Computed values

## V2O5 (space group Pmmn)
HSE06 results
magnetization M: 0.00 μB/atom

## K3Cu(CN)4 (space group R3c)
r2SCAN, static, by perturbation theory results
maximum static SHG coefficient for parallel polarizations: 1.39 pm/V
static powder d_eff: 1.226 pm/V

## IrTiHf (space group I4mm)
r²SCAN results
formation energy per atom: -0.71 eV atom⁻¹

## Ga2GeTe (space group I-42d)
PBEsol results
formation energy per atom: -0.16 eV atom⁻¹

## Y3Bi2Te (space group Immm)
r2SCAN+rVV10 results
B_0: 63 GPa

## NbSrO3 (space group Pnma)
r2SCAN+rVV10, from the optical spectrum results
free-carrier plasma energy: 4.68 eV

## CdAg2SiS4 (space group I-42m)
DD-RSH-CAM with spin-orbit coupling results
computed band-gap energy: 2.61 eV
experiment: CdAg2SiS4 (Pmn21): band gap = 2.56 eV (powder, diffuse reflectance)

## Al4SiC4 (space group Pnma)
r2SCAN with the gap of HSE06, with independent particles results
max. principal optical refractive index extrapolated to zero photon energy: 2.71
oscillator energy in the single-oscillator model of refractive index dispersion: 6.5 eV

## ZnHf4C2N (space group R-3m)
r2SCAN, Reuss's bound at 300 K results
B_R (300 K, r2SCAN): 166.4 GPa

## orthorhombic ZnCu2SiSe4
strained cells' stresses (r2SCAN) results
input longitudinal modulus for the AMSET calculation: 112 GPa

## Tb2CaS4 (space group Fd-3m)
HSE06 results
remark: 4f levels left out
computed band-gap energy: 3.42 eV

## SnGaCuS4 (space group I-4)
r2SCAN+rVV10 results
magnetization M: 0.00 μB/atom